Calculated properties

At the AM05 level, beta-MnAu (+3% (111) biaxial strain) shows a magnetization M of 0.00 μ_B/atom.
At the r²SCAN level, cubic Ga<sub>2</sub>Si<sub>2</sub>O<sub>7</sub> (space group Fd-3m, #227) (at 6 gigapascals) shows a V/N of 8.4 Å3/atom.
According to PBE, orthorhombic Al<sub>3</sub>B<sub>3</sub>N<sub>5</sub>Sb (space group Amm2, #38) has an enthalpy of formation of -0.26 eV per atom.
At the LDA level, tetragonal Pt<sub>3</sub>Fe (space group P4/mmm, #123) (+1.6% [100] uniaxial strain) shows a V/N of 14.1 Å3/atom. As measured, unstrained Pt3Fe (Pm-3m) has a volume of 14.42 Å³/atom (diffraction).
At the PBE level, rhombohedral Bi<sub>2</sub>RuFeO<sub>6</sub> (space group R3, #146) (remark: doubtful) shows an electronic density of states near the Fermi level (within about 0.2 eV) of 0.647 states/eV per atom and a spin polarisation near the Fermi level of 44.44 %.
At the r²SCAN level, T2-V<sub>5</sub>B<sub>2</sub>Si (-1% (001) biaxial strain) shows a V/N of 10.9 Å3/atom. When unstrained V5B2Si (I4/mcm) is measured, the volume is 11.38 Å³/atom (diffraction).
At the HSE06 level, ScAlN2 (space group P3m1) (-0.75% uniaxial strain along [0001]) shows a computed min. direct gap of 4.576 eV.
According to MACE-MPA-0 (machine-learned potential), rhombohedral Ta<sub>2</sub>Si<sub>3</sub>C<sub>5</sub> (space group R3m, #160) has a bulk modulus K of 160 GPa.
At the PBEsol level, aragonite-type lanthanum orthoborate (remark: without LO-TO splitting) shows a highest optical phonon frequency at Γ of 1360 cm⁻¹.
At the PET-MAD-S 1.6 (machine-learned potential) level, Lu2InGaSe6 (space group P-3m1) shows an elastic stiffness c11 of 45.30 GPa, an elastic stiffness c12 of 77.15 GPa, an elastic stiffness c13 of 31.51 GPa, an elastic stiffness c33 of 95.36 GPa and an elastic stiffness c44 of 16.40 GPa.
According to PET-OMat-S (machine-learned potential), an atomically thin sheet of tungsten(IV) selenide (WSe<sub>2</sub>) (+1% in-plane biaxial strain) has a lowest zone-centre optic mode frequency (negative when imaginary) of 166.6 cm⁻¹.
At the PBEsol level, tetragonal W<sub>6</sub>IrPt (space group P4/mmm, #123) shows an electronic density of states near the Fermi level (within about 0.2 eV) of 0.841 states/eV per atom.
According to PBEsol, orthorhombic CoAg<sub>3</sub> (space group Cmmm, #65) has an enthalpy of formation of 0.30 eV per atom.
At the PBE+D3(BJ) level, trigonal ZrTeSe (space group P3m1, #156) shows an electronic density of states near the Fermi level (within about 0.2 eV) of 0.257 states/eV per atom and a mean Fermi velocity ⟨v<sub>F</sub>⟩ of 4.282 10⁵ m/s.
At the MS2 level, wurtzite cuprous iodide (+3% [0001] uniaxial strain) shows an energy relative to the unstrained structure of 4.742 meV/atom and a uniaxial tensile stress (negative in compression) of 1.899 GPa.
At the PBEsol level, trigonal InAl<sub>7</sub>N<sub>8</sub> (space group P3m1, #156) (-1% (10-10) biaxial strain) shows a directionally averaged hole effective mass (harmonic mean) of 0.802 m_e, an energy relative to the unstrained structure of 2.698 meV/atom and an average in-plane stress (σ<sub>xx</sub> + σ<sub>yy</sub>)/2 (tensile > 0) of -3.814 GPa.
At the PBEsol level, a sheet of HfWSe2Te2 (remark: doubtful) shows an electron work function of 4.84 eV.
At the PBE level, trigonal SnSi<sub>3</sub> (space group P3m1, #156) shows a V/N of 24.0 Å3/atom.
At the PBE level, monoclinic ordered InTe$_{0.125}$Se$_{0.125}$S$_{0.75}$ (space group Cm) (-1% biaxial strain parallel to (010)) shows a directionally averaged hole effective mass (harmonic mean) of 0.810 m_e.
According to PBE, intermetallic ErFe5Al7 (space group Imm2) has a lattice constant a of 5.007 Å, a unit-cell parameter b of 8.636 Å and a lattice constant c of 8.625 Å.
At the SevenNet-l3i5 (machine-learned potential) level, hexagonal TiMoN<sub>2</sub> (space group P6<sub>3</sub>/mmc, #194) (at 4 gigapascals) (remark: without LO-TO splitting) shows a highest optical phonon frequency at Γ of 581 cm⁻¹.
At the MACE-MPA-0 (machine-learned potential) level, orthorhombic SnGe (space group Imm2, #44) shows an enthalpy of formation of 0.06 eV per atom.
According to GW (G0W0@PBE), cubic perovskite barium titanium oxide ((001) in-plane biaxial strain of +1.6%, no out-of-plane cell relaxation) has a computed E<sub>gap</sub> of 2.88 eV. As measured, unstrained BaTiO3 (Pm-3m) has a band gap of 3.41 eV (thermal gap from high-temperature equilibrium conductivity (above 600 C), conductivity minimum vs PO2).
According to LDA, an atomically thin sheet of InGaS<sub>2</sub> (remark: doubtful) has an E<sub>vac</sub> − E<sub>VBM</sub> of 6.71 eV.
According to LDA, orthorhombic Ta<sub>2</sub>NbSi<sub>6</sub> (space group C222, #21) (-1.5% (001) biaxial strain) has a computed E<sub>gap</sub> of 0.00 eV.
According to HSE06@PBE, tetragonal Pb<sub>3</sub>HfZr<sub>2</sub>O<sub>9</sub> (space group P4/mmm, #123) (in the Ba<sub>3</sub>HfZr<sub>2</sub>O<sub>9</sub> lattice) has a computed E<sub>gap</sub> of 3.34 eV.
According to PBEsol, orthorhombic CsCdI<sub>2</sub>Br (space group Pmmm, #47) (+2.4% [010] uniaxial strain, lateral dimensions fixed) (remark: without LO-TO splitting) has a highest optical phonon frequency at Γ of 130 cm⁻¹.
At the PBE level, wolframite-type ScTaO4 (space group P2/c) (+3% uniaxial strain along [001], other dimensions held) shows a directionally averaged hole effective mass (harmonic mean) of 2.894 m_e, an energy relative to the unstrained structure of 9.261 meV/atom and a uniaxial tensile stress (negative in compression) of 8.604 GPa.
At the PBEsol level, hexagonal TbYAl<sub>4</sub> (space group P6/mmm, #191) shows a lattice constant a of 4.522 Å, a lattice constant c of 6.921 Å, a ρ of 4.820 g/cm³, an average distance from each atom to its closest neighbor of 2.784 Å, a shortest Tb–X distance (X in the first shell) of 3.126 Å and a longest Tb bond length in the first coordination shell of 3.461 Å.
At the PET-MAD-S 1.6+D3(BJ) (machine-learned potential) level, tetragonal RbH<sub>8</sub>InN<sub>4</sub> (space group P4/n, #85) (-1.5% (001) biaxial strain) shows a V/N of 11.0 Å3/atom.
According to PET-OMAD-S (machine-learned potential), monoclinic Pb<sub>6</sub>Zn<sub>2</sub>S<sub>3</sub>Se<sub>5</sub> (space group Pm, #6) has a lowest zone-centre optic mode frequency (negative when imaginary) of 28.10 cm⁻¹.
At the LAK level, monoclinic PtPdNi<sub>2</sub> (space group C2/m, #12) shows a computed E<sub>gap</sub> of 0.00 eV.